Computed values

At the PBE level, ThIr2P2 (P3_121, trigonal) shows a total magnetic moment per atom of 0.00 Bohr magnetons per atom.
According to r2SCAN+rVV10, LiBaBi (P6_3/mmc, hexagonal) has a calculated energy gap of 0.93 eV.
According to r2SCAN+U, FeNbI7 (Cm, monoclinic) has an E_form of -0.45 eV atom⁻¹.
At the r2SCANh level, LaGaTeO6 (P312, trigonal) shows an atomic volume of 13.3 Å3/atom.
According to r2SCAN+U, VMoO3F (Amm2) has an E_form of -2.43 eV atom⁻¹.
According to HSE06, MgHfF6 (Fm-3m, cubic) has a calculated Eg (direct) of 9.73 eV.
At the r2SCAN+rVV10 level, MgBe2MnTe4 (I-42m, tetragonal) shows a calculated Eg (direct) of 1.93 eV.
At the r2SCAN+U level, VO(AsO4) (P1, triclinic) shows an atomic volume of 12.9 Å3/atom. Experimentally, VO(AsO4) (P21/c) has a volume of 11.92 Å³/atom (298 K, diffraction).